Bi2O2Se (I4/mmm) was studied in LDA, where its volume per atom equals 17.7 Å³ per atom. In experiments on it, the volume is 18.49 Å³/atom (diffraction).